Calculated properties

At the PBEsol+D3(BJ) level, zinc-blende BeSe (external pressure of 5 GPa) shows an atomic volume of 15 A^3/atom.
At the PBEsol level, Hf2TiRh9 [P-3m1, trigonal] shows a lowest zone-center optical phonon frequency (negative if imaginary) of 91.36 cm^-1.
At the MACE-MPA-0 (machine-learned potential) level, Na2Ge2O5 [C2/m, monoclinic] shows an enthalpy of formation of -1.8 eV atom⁻¹.
At the DD-PBE0 level, NbVO5 [Ama2] (+2.4% biaxial strain in the (001) plane) shows a theoretical Eg of 4.6 eV.
As measured, Y3CuSnSe7 (P63) has a density of 5.8564 g/cm³ (hexagonal, calculated from X-ray cell) and a = 10.127, c = 6.359 Å (hexagonal). According to HSE06, Y3CuSnSe7 [P63, hexagonal] has a D_calc of 5.710 g/cm³, an avg. NN distance rNN of 2.547 angstrom, a lattice parameter a of 10.19 angstrom, a cell length c of 6.474 angstrom and a ⟨dNN⟩ (Y site, 9-fold coordination) of 3.111 angstrom.
At the r2SCAN+rVV10 level, Hf4AuSnN2 [P-6m2] shows an average DOS within approximately ±0.2 eV of the Fermi level of 0.342 states/eV per atom.
According to MS-B86bl, RhSn2 [I4/mcm, tetragonal] has an average DOS within approximately ±0.2 eV of the Fermi level of 0.391 states/eV per atom.
At the optB88-vdW level, AuGaSSe [Cm, monoclinic] shows an average DOS within approximately ±0.2 eV of the Fermi level of 0.237 states/eV per atom.
At the PET-MAD-S 1.6+D3(BJ) (machine-learned potential) level, Hf2SnSe6 [P-3m1, trigonal] shows a lowest zone-center optical phonon frequency (negative if imaginary) of 18.34 cm^-1.
Experiment gives AgGa0.5In0.5Te2 (alloy, I-42d) a band gap of 1.14 eV (film, optical absorption). According to rSCAN, Ag2InGaTe4 [I-42m, tetragonal] (remark: doubtful: the gap is so narrow that the bands may be crossed or inverted) has a theoretical Eg of 0.1 eV.
According to optB86b-vdW, Zr2CoSi2 [C2/m] has an average DOS within approximately ±0.2 eV of the Fermi level of 0.720 states/eV per atom.
At the BEEF-vdW level, HfTi2V6Mn3 [Immm, orthorhombic] (-1.2% isotropic strain within the (001) plane) shows an average DOS within approximately ±0.4 eV of the Fermi level of 1.055 states/eV per atom.
Measurements on HfSiO4 (I41/amd) find a volume of 10.73 Å³/atom (diffraction). According to r2SCAN, HfSiO4 [P-421m, tetragonal] has an atomic volume of 10 A^3/atom.
According to LDA, Ta2Ni4Al3Ga3 [I4/mmm, tetragonal] (cell parameters taken from V2Ni4Al3Ga3) has an average DOS within approximately ±0.4 eV of the Fermi level of 0.407 states/eV per atom.
According to r2SCAN, In2NP [P3m1, trigonal] ((0001) plane strained biaxially by +1.5%, remaining dimensions unchanged) has an avg. NN distance rNN of 2.309 angstrom, a shortest N–neighbor distance in the first coordination shell of 2.159 angstrom and a longest N bond length in the first coordination shell of 2.321 angstrom.
At the r2SCAN level, Sr2MnO3 [Immm, orthorhombic] (cell parameters taken from Sr2CuO3) shows a lowest zone-center optical phonon frequency (negative if imaginary) of 127.5 cm^-1.
According to MS1, Ta7Cr [Cmmm] has an average DOS within approximately ±0.2 eV of the Fermi level of 1.227 states/eV per atom.
At the LDA level, MnTlSn [I4mm, tetragonal] shows a net spin moment of 1.1 μB per atom.
According to r2SCAN, SrLa2PbO6 [R-3, rhombohedral] has a hole effective mass (harmonic mean over directions) of 1.140 m₀.
At the r2SCAN+rVV10 level, Ti2FeH2 [I4/mmm, tetragonal] shows an enthalpy of formation of -0.4 eV atom⁻¹.
At the HSE06 level, NaLiTa2S4 [P-3m1, trigonal] (-0.5% isotropic strain within the (0001) plane) shows an atomic volume of 16 A^3/atom.
According to PBEsol, Cs3RbAu2P2 [Pm, monoclinic] (remark: doubtful) has a one-third of the trace of the high-frequency dielectric tensor of 7.375 and a mean long-wavelength refractive index of 2.716.
According to r2SCAN, Al5PAs4 [R3m] has an enthalpy of formation of -0.7 eV atom⁻¹.
When unstrained BN (hexagonal, P63/mmc) is measured, the band gap is 5.9 eV. According to HSE06, h-BN [P63/mmc] (+3.6% shear strain between [11-20] and [0001]) (remark: doubtful: the step to a band edge, which was taken from another method's bands, may not hold here) has a theoretical Eg of 5.5 eV.